Computed values

compound, symmetry, system, theory, result, experimental value
pre-perovskite lead(II) titanate, I4/m, -, HSE06, calculated band gap 3.45 eV, -
lanthanum rhodium phosphide LaRhP, I4_1md, -, r2SCAN, "resistivity at 300 K of a square wire 8 nm wide in r2SCAN, with any correction for spin-orbit coupling 77.6 μΩ cm; Drude lifetime of the electrons at 300 K in r2SCAN, with any correction for spin-orbit coupling 6.6 fs; phonon-limited resistivity at 77 K by Ziman's formula in r2SCAN, with any correction for spin-orbit coupling 12.24 μΩ cm; plasma energy in r2SCAN, with any correction for spin-orbit coupling 3.22 eV; rise of the phonon-limited resistivity with temperature at 300 K in r2SCAN, with any correction for spin-orbit coupling 0.359 % per K; ratio of the highest to the lowest resistivity by direction in r2SCAN, with any correction for spin-orbit coupling 1.37", -
Sr-Ca-Sn compound SrCaSn, Pnma, (101) facet, r2SCAN, surface energy 0.69 J/m², -
ε-FeSi, P213, -, r2SCAN, formation energy -0.27 eV per atom, "formation enthalpy = -78.6 kJ/mol (298 K, calorimetry by Jounel et al.)"
potassium palladium selenide K2PdSe2, Immm, -, HSE06, calculated least direct gap 2.37 eV, -
SrSc2O4 (strontium scandate), Cmcm, (131) facet, r2SCAN, surface energy 1.11 J/m², -
BiInSeS2, P2_1/m, -, vdW-DF-cx, density 5.97 g/cm³; energy above competing phases 41 meV/atom, -
Zn2SiTe4, I-42m, -, Boltzmann equation in r²SCAN+rVV10, "ratio of the best direction's lattice thermal conductivity to the worst's at 300 K by the Boltzmann equation in r2SCAN 1.45; lattice thermal conductivity in its worst direction at 300 K by the Boltzmann equation in r2SCAN 4.73 W/(m K); mean width of the phonons, as a share of their frequency, in r2SCAN with dispersion forces at 300 K 1.0 %; mean lattice thermal conductivity at 300 K by the Boltzmann equation in r2SCAN 5.43 W/(m K)", -
AcIr2In2, P4/nmm, -, r²SCAN+rVV10, density 12.35 g/cm³; energy above competing phases 61 meV/atom; cohesive energy 5.35 eV/atom; states at Fermi level 0.41 per eV per atom, -
iron titanium oxide Fe6Ti4O15, P-1, -, "HSE06, on the structure from r²SCAN+U", electronic permittivity 6.03, -
NiSn(BO3)2, R-3, -, r2SCAN, formation energy -2.11 eV per atom, -
Y-Mg-Al compound YMgAl, P-62m, -, r2SCAN, net magnetic moment 0.00 μB per atom, -
Cs2PtI4, P4/mmm, gap: G0W0, "the Bethe-Salpeter equation (on r²SCAN's bands, from G0W0's gap)", calculated photon energy of the first bright exciton (counted from G0W0's gap) 3.14 eV, -
potassium platinum sulfide KPt2S3, R-3m, -, Boltzmann equation in the hybrid HSE06, "share of the lattice thermal conductivity that is tunnelling between modes at 300 K by the Boltzmann equation in HSE06 4.75 %; ratio of the best direction's lattice thermal conductivity to the worst's at 300 K by the Boltzmann equation in HSE06 8.40; lattice thermal conductivity in HSE06 at 300 K in the worst direction 0.505 W/(m K); mean width of the phonons, as a share of their frequency, at 300 K by the Boltzmann equation in HSE06 1.59 %; mean lattice thermal conductivity at 300 K by the Boltzmann equation in HSE06 3.00 W/(m K)", -
Th3Ru2Al4, P-62m, spin-orbit: if heavy, "the Boltzmann equation for a metal (on r²SCAN's electron-phonon coupling, with PBEsol's spin-orbit correction)", "phonon-limited resistivity at 300 K 68.62 μΩ cm; phonon-limited resistivity at 300 K along the best direction in r2SCAN, with any correction for spin-orbit coupling 42.92 μΩ cm; ratio of the highest to the lowest resistivity by direction in r2SCAN, with any correction for spin-orbit coupling 2.28; mean free path of electrons at 300 K in r2SCAN, with any correction for spin-orbit coupling 3.5 nm; Drude lifetime of the electrons at 300 K in r2SCAN, with any correction for spin-orbit coupling 7.8 fs; resistivity at 300 K of a square wire 8 nm wide in r2SCAN, with any correction for spin-orbit coupling 55.4 μΩ cm", -
AgMgGaTe3, Cm, -, r²SCAN+rVV10, bulk modulus 44 GPa, -
zinc blende indium mononitride, -, -, r2SCAN, formation energy -0.09 eV per atom, InN (P63mc): formation enthalpy = -4.8 kcal/mol (298 K)
(101)-oriented BaSi6N8 surface, Imm2, -, r²SCAN+rVV10, surface energy 2.36 J/m², -
indium zirconium sulfide InZr2S4, P2/m, -, r2SCAN, net magnetic moment 0.00 μB per atom, -
(10-14)-oriented Hf2CN surface, R-3m, -, r2SCAN, work function 2.67 eV, -
Ba4GaO, P21/m, -, r2SCAN, bulk modulus 15 GPa, -
calcium titanium oxide Ca3Ti2O7, Cmc2_1, -, perturbation theory (r²SCAN), "electronic permittivity, as AMSET was given it 4.9", -
CuZn2GaTe4, I-42m, -, r2SCAN, bulk modulus 52 GPa, -
SrAlSi, P-6m2, -, r2SCAN, density 3.17 g/cm³; energy above competing phases -36 meV/atom; cohesive energy 3.82 eV/atom; states at Fermi level 0.39 per eV per atom, -
Mn-Co-Al compound MnCoAl2, I4/mmm, -, r2SCAN, density 5.57 g/cm³; energy above competing phases 80 meV/atom; cohesive energy 4.13 eV/atom; states at Fermi level 0.40 per eV per atom, -
Ni6SiAs, Cmcm, -, r2SCAN, shear modulus 83 GPa; Young's modulus 220 GPa, -
Cu2Cr3TiSe8, R-3m, -, r2SCAN, density 5.64 g/cm³; energy above competing phases 2 meV/atom; cohesive energy 3.90 eV/atom; states at Fermi level 0.31 per eV per atom, -
Sr3Ge2O7, I4/mmm, temperature: 300, r2SCAN, lattice thermal conductivity in its best direction at 300 K by the Boltzmann equation in r2SCAN 9.10 W/(m K); mean lattice thermal conductivity with one isotope of each element at 300 K by the Boltzmann equation in r2SCAN 7.83 W/(m K); share of the heat-carrying phonons' scattering that is by four-phonon collisions at 300 K by the Boltzmann equation in r2SCAN 5.9 %; free path beyond which half of the heat is carried at 300 K by the Boltzmann equation in r2SCAN 31.9 nm; lattice thermal conductivity along a at 300 K by the Boltzmann equation in r2SCAN 9.10 W/(m K); lattice thermal conductivity along b at 300 K by the Boltzmann equation in r2SCAN 9.10 W/(m K), -
chromium iron silicide CrFe11Si4, R-3m, -, r2SCAN, largest atomic moment 2.70 μB; magnetisation 0.00 T; size of the spin polarisation at Fermi level 0.00 %, -
Na2Sn3O7, Pnma, -, HSE06, calculated band gap 3.70 eV, -
erbium yttrium aluminum oxide ErYAl2O6, Pmc2_1, -, Boltzmann equation in r²SCAN, "share of the lattice thermal conductivity that is tunnelling between modes at 300 K by the Boltzmann equation in r2SCAN 6.00 %; ratio of the best direction's lattice thermal conductivity to the worst's at 300 K by the Boltzmann equation in r2SCAN 1.17; lattice thermal conductivity in its worst direction at 300 K by the Boltzmann equation in r2SCAN 8.46 W/(m K); mean width of the phonons, as a share of their frequency, at 300 K by the Boltzmann equation in r2SCAN 1.50 %; mean lattice thermal conductivity in r2SCAN at 300 K 9.3 W/(m K)", -
stannite Cu2CdSiTe4, I-42m, (102) surface, r²SCAN+rVV10, surface energy 0.51 J/m², -